ordered GaAs0.2Sb0.8(010) (Cm), d_slab = 4.3 Å by r2SCAN+rVV10 → ionization potential 5.08 eV
GaAlNP (P3m1), (11-20) surface, 7.0 Å film by LDA → ionization potential 5.37 eV
hafnium sulfide HfS2 (P63/mmc), 2D sheet, 4 monolayers by LDA → ionization potential 6.33 eV
ordered Hf0.5Zr0.5O2, thin film exposing the (001) face, ~8 Å thick ({101} of the parent tetragonal lattice), outermost O replaced by S by PBEsol → ionization potential 6.89 eV
wurtzite CdTe(10-10) (P63mc), d_slab = 15.7 Å by PBE → ionization potential 5.17 eV [observed: CdTe (F-43m): ionisation energy 5.8 eV]
WSTe (P63mc), 2D sheet, number of layers: 1 by PBE (remark: doubtful) → ionization potential 4.26 eV
3R-MoS2, 2D sheet, 2 monolayers by SCAN (remark: doubtful) → ionization potential 5.65 eV [observed: MoS2 (2H monolayer, P63/mmc): ionisation energy 6.02 eV (monolayer, UPS)]
SnSiO4 (Cmmm), (010) surface, 12.9 Å film by PBEsol → ionization potential 7.32 eV
Be2CdZnTe3Se (Cm), (010) surface, 6.2 Å film by r2SCAN → ionization potential 5.75 eV
Cd4HgSSe4(11-20) (R3m), d_slab = 6.4 Å by PBE → ionization potential 5.48 eV
HgZnSeTe(11-20) (P3m1), d_slab = 8.6 Å by HSE06 → ionization potential 5.94 eV
ordered Sn0.5Ge0.5(100) (Pmna), 4.3 Å thick hydrogen-passivated film by PBEsol → ionization potential 4.92 eV
orthorhombic GeS (Pnma), 2D sheet, 2 monolayers by PBE0@PBE → ionization potential 5.49 eV [observed: GeS (orthorhombic layered, Pnma): ionisation energy 5.74 eV (XPS)]
ZB InP(110), d_slab = 4.2 Å by PBEsol+D3 → ionization potential 5.40 eV [observed: ionisation energy 5.77 eV (single crystal, (110) face, 1x1 surface)]
CaZrNP (R3m), (11-20) surface, 5.3 Å film by BLYP → ionization potential 3.31 eV
CuInSSe (Cc), (010) surface, 12.1 Å film by PBE → ionization potential 5.03 eV
In4GaAs2Sb3 (R3m), (11-20) surface, 9.0 Å film by revPBE+D3(BJ) → ionization potential 4.65 eV
titanium tin oxide TiSnO4 (Pmn21), (100) facet, d_slab = 6.2 Å by PBEsol → ionization potential 6.78 eV
low cristobalite (SiO2), (001) facet, d_slab = 10.7 Å by HSEsol → ionization potential 9.39 eV [observed: SiO2 (amorphous): ionisation energy 9.4 eV]
β-Mn2V2O7 (C2/m), (110) surface, 15.3 Å film by r2SCAN → ionization potential 5.81 eV [observed: Mn2V2O7 (phase not stated): ionisation energy 5.5 eV (film, UPS)]
BiSbTe3, Se substitutional on Te (next to 2 Bi and 1 Sb) in a sheet, 1 in every 12 substituted by PBE (remark: doubtful) → ionization potential 5.30 eV
HfOS(001) (P213), d_slab = 11.3 Å by HSE06@PBE → ionization potential 5.74 eV
lithium silver fluoride LiAgF2 (Pmn21), (100) facet, d_slab = 7.8 Å by PBE → ionization potential 5.96 eV
intermetallic Li3LaBi2, thin film exposing the (10-10) face, approximately 12 Å thick, with Ag on the outermost Li sites by HSE06 (remark: doubtful: the step to a band edge, which was taken from another method's bands, may not hold here) → ionization potential 4.59 eV